compound, symmetry, case, functional, remark, magnetic moment [μB/atom], measured
PbEuSeTe, "R3m, No. 160", (0001)-plane biaxial strain: +0.75%, DFT (PBEsol), -, 1.8, -
quaternary Heusler SnNiCoMn, -, -, DFT (PBEsol), -, 1.2, "saturation moment per atom 1.2 μB (5 K, magnetisation isotherm to 50 kOe)"
VWS4, "P-6m2, No. 187", -, PBE+D3(BJ), -, 0.1, -
silver chromium diselenide, "R3m, No. 160", ferromagnetically ordered, DFT-LDA, -, 0.8, "AgCrSe2 (hexagonal delafossite-type, polar R3m): saturation moment per atom 0.7 μB (single crystal, in a saturating field, pulsed-field magnetization)"
CuBaB2O5, "C2, No. 5", (001)-plane biaxial strain: +3%, DFT (PBE), -, 0.1, -
cobalt chloride, -, "two-dimensional crystal, uniaxial strain of +4% parallel to the shortest primitive vector, no Poisson relaxation", WC, -, 1.0, -
Nb2WVO8, Cmm2, -1.5% biaxial strain in the (001) plane, HSEsol, -, 0.2, -
ordered TiCl1.5I1.5, "Pm, No. 6", +1.5% strain applied along the [010] axis, vdW-DF-cx, -, 0.0, -
L10 FePd, P4/mmm, spins ferromagnetic, r2SCAN+rVV10, -, 1.7, "Fe0.5Pd0.5 (alloy, Fm-3m): saturation moment per atom 1.604 μB"
Co5Pd, "P-6m2, No. 187", -, AM05, -, 1.4, -
MoCo, "P-6m2, No. 187", -, DFT (PBE), -, 0.2, -
SnMnLa2O6, "C2/m, No. 12", +2% strain applied along the [100] axis, AM05, -, 0.5, -
Ag2NiAlF7, Imma, -, PBE+U, -, 0.0, "saturation moment per atom 0.00755 μB (spontaneous moment, extrapolated to 0 K, magnetisation)"
Co3Pd3GeSi2, "P-6, No. 174", ferromagnetically ordered, PW91, -, 0.2, -
MnLaSi2, "Cmcm, No. 63", "+2% equibiaxial strain in (010), other strain components zero", DFT (PBEsol), -, 0.5, "unstrained MnLaSi2 (Cmcm): saturation moment per atom 0.45 μB (powder, 4.2 K, magnetisation extrapolated to infinite field)"
CuPt2Co, "I-4m2, No. 119", -, DFT (PBEsol), -, 0.6, -
Ru2BaSrO6, "Fm-3m, No. 225", at 4 GPa, DFT (PBE), -, 0.3, -
CuAu2Co, "C2/m, No. 12", at 3 GPa, DFT (PBE), -, 0.4, -
HfTaFe4, P63mc, -0.75% biaxial strain in the (0001) plane, DFT (PBE), doubtful, 0.9, -
Mn3Li2SeO8, "R-3m, No. 166", -, PBE+U, -, 0.9, -
FeMn2CSn, "P4/mmm, No. 123", -, DFT (PBEsol), -, 0.6, -
C14 Laves phase Fe2Ti, "P63/mmc, No. 194", (11-20)-plane biaxial strain: -1%, DFT (PBEsol), -, 0.4, -
copper chromium disulfide, "R3m, No. 160", (0001)-plane biaxial strain: +1%, DFT (PBEsol), -, 0.8, -
FeNi3, "R-3m, No. 166", (0001)-plane biaxial strain: +2%, LAK, -, 1.3, unstrained FeNi3 (Pm-3m): saturation moment per atom 1.183 μB (magnetic induction)